Formula  Space group  Case  Functional  Computed band gap [eV]  measured
W₂MoReS₈  No. 25  -  rev-vdW-DF2  0.00  -
Pb₃SSeTe (112̄0) surface  No. 156  4.3-Å-thick slab  DFT-PBEsol  1.52  -
BiSbSe₂Te  No. 10  2D slab, 1 layer thick  PBE+D3(BJ)  0.92  bulk BiSbSe2Te (alloy, R-3m): band gap 0.26 eV (5 K, onset of infrared transmittance)
Tl₃Br₂I (112̄0) surface  No. 187  4.5-Å-thick slab  DFT-r2SCAN  3.11  -
chalcopyrite CdGeP2  I-42d  -  HSE06@PBE  1.64  band gap 1.72 eV (chalcopyrite)
TaMo₂WCN₃  No. 156  -  DFT-r2SCAN  0.00  -
AlInCO  P3m1  (11-20) surface, 3.5 Å film  DFT-PBEsol  1.13  -
Na₂LiN₃O₆  No. 44  -  HSE06@PBE  4.18  -
GeSi₃ (112̄0) surface  No. 160  5.8 Å layer with hydrogen surface passivation  DFT-PBE  1.51  -
calcite-type ZnCO₃  -  -  DFT-PBEsol  3.61  -
Bi4Se4I3Br  Pm  -  DFT-r2SCAN  1.80  -
Si3C2Ge  C2221  -  DFT-PBEsol  0.23  -